Q: What does PBEsol give for monoclinic Sn3S2Se (space group C2/c, monoclinic)?
A: The modulus of rigidity (Hill average) is 30.39 GPa, the polycrystalline Young's modulus (Hill) is 77.67 GPa, the VRH Poisson's ratio is 0.278, the aggregate compressional wave velocity VP is 4.189 km s⁻¹, the transverse wave speed cT in a polycrystalline solid is 2.323 km s⁻¹ and the elastic-constant Debye temperature TD is 265.1 K.

In experiments on MgSiO3 (enstatite, Pbca), the band gap is 8.8 eV (300 K, normal-incidence specular reflectance).
Q: What does MGGAC give for magnesium metasilicate post-perovskite (space group Cmcm, orthorhombic)?
A: The theoretical VBM–CBM gap is 6.58 eV.

Experimentally, CoPt (P4/mmm) has a net moment of 1.2 μB/atom.
Task: estimate the HSE06 result for orthorhombic CoPt (space group Pnma, orthorhombic).
Answer: magnetization M 1.29 Bohr magnetons per atom

Q: What does LDA give for K2NiF4-type Sr2VO4?
A: The electronic density of states near the Fermi level (within about 0.2 eV) is 0.326 states/eV per atom, the spin polarization near the Fermi level is 81.05 % and the maximum spin magnetic moment on a single atom is 0.697 μB.